How well do first-principles methods describe NaNd(SO4)2 (P-1)?

Density
- calculated, r2SCAN meta-GGA: 3.89 g/cm³
- expt.: 3.88 g/cm³ (X-ray density)
- expt.: 3.85 g/cm³ (pycnometry)

Volume
- calculated, r2SCAN meta-GGA: 12.78 Å³/atom
- expt.: 13.00 Å³/atom (diffraction)